- MnNi (space group Pm-3m), on the lattice of BeNi: DFT-LDA magnetic moment 0.3 μB/atom
- Mn3IrC (space group P-4m2): DFT (r2SCAN) magnetic moment 0.0 μB/atom
- Sr2CdCr2O7 (space group C2/c): PBE+U magnetic moment 0.3 μB/atom
- Sc3V3Tl2C2 (space group P-4m2), -1% biaxial strain in the (110) plane: DFT (PBE) magnetic moment 0.3 μB/atom
- MnPtP (space group P-62m): DFT (PBE) magnetic moment 1.1 μB/atom
- VSSe (space group P-6m2): PBE+D3(BJ) magnetic moment 0.2 μB/atom
- NbZrCrN3 (space group I4mm): DFT (PBE) (remark: not the ground state) magnetic moment 0.4 μB/atom
- PdRuFe4 (space group Cmme): DFT (PBE) magnetic moment 1.9 μB/atom
- WVO4 (space group Cmmm), -3% uniaxial strain along [100], other dimensions held: DFT (PBEsol) magnetic moment 0.0 μB/atom
- Sr3ZrIrO7 (space group I4mm): DFT (r2SCAN) magnetic moment 0.1 μB/atom
- CeC3O6H3 (space group R3m): HSE06+D3(BJ) magnetic moment 0.1 μB/atom
- MgCo3O4 (space group Pmm2), at 10 GPa: r2SCAN+rVV10 magnetic moment 1.1 μB/atom
- NiPO3 (space group C2/m): rev-vdW-DF2 magnetic moment 0.0 μB/atom
- gamma-Fe2SiO4 (space group Fd-3m), +3% biaxial strain in the (001) plane, other dimensions held: DFT (PBE) magnetic moment 1.1 μB/atom
- FeCoPtNi (space group Pmmm), +1.6% uniaxial strain along [001], other dimensions held: DFT (PBE) magnetic moment 1.4 μB/atom [experimental value: unstrained Fe0.25Co0.25Ni0.25Pt0.25 (alloy, Fm-3m): saturation moment per atom = 1.464 μB (magnetization isotherm at 50 K)]
- BaSrNiWO6 (space group F-43m), +1.6% uniaxial strain along [001]: DFT (r2SCAN) magnetic moment 0.2 μB/atom